[r2SCAN+rVV10] GeBrF (Pnma): formation energy = -1.34 eV/atom
[HSE06 hybrid DFT] SnGe₂O₆ (P312): formation energy = -1.47 eV/atom
[r2SCAN meta-GGA] Zr3O3N2 (Cmcm): formation energy = -2.90 eV/atom
[r2SCAN meta-GGA] SbSeI (antimony selenoiodide) (P3m1): formation energy = -0.32 eV/atom [measured: SbSeI (Pnma): formation enthalpy -77.31 kJ/mol (powder, 298 K, electromotive force)]